Calculated properties

## orthorhombic Ag5Cu3 [Amm2], under uniaxial strain of +1.6% in the [010] direction
r2SCAN-L results
calculated band gap: 0.0 eV

## tetragonal NiCuAl2 [P4/mmm], (001) plane strained biaxially by +2%
DFT (LDA) results
density of states within about 0.2 eV of the Fermi level: 0.235 states/eV per atom
mean Fermi velocity: 9.236 10⁵ m/s
energy relative to the unstrained cell: 4.793 meV/atom
mean in-plane stress, positive in tension: 3.709 GPa

## spinel trinickel tetrasulfide, P = 4 GPa
DFT-PBEsol results
volume: 14 Å³/atom
experimental value: Ni3S4 (Fd-3m) at ambient pressure: volume 15.10 Å³/atom (diffraction)

## cubic TlNiF3 [Pm-3m], lattice parameters set to TlPdF3 values
DFT-PBEsol results
Poisson's ratio (Hill average): 0.279
longitudinal speed of sound in a polycrystal: 3.279 km/s
transverse speed of sound in a polycrystal: 1.816 km/s
elastic Debye temperature: 242.2 K

## tetragonal Ba3In2O6 [I4/mmm], under uniaxial strain of -1.5% in the [100] direction
DFT-PBEsol results
volume: 17 Å³/atom
experimental value: unstrained Ba3In2O6 (I4/mmm): volume 17.29 Å³/atom (diffraction)

## orthorhombic Cr2OTeI2 [Pmmn], P = 1 GPa
DFT-HSE06 results
calculated band gap: 0.0 eV

## monoclinic BaAl4O7 [C2/c]
DFT-r2SCAN results
formation energy: -3.4 eV/atom

## rhombohedral Mg4Pt2PdAu [R-3m]
DFT (LDA) results
volume: 15 Å³/atom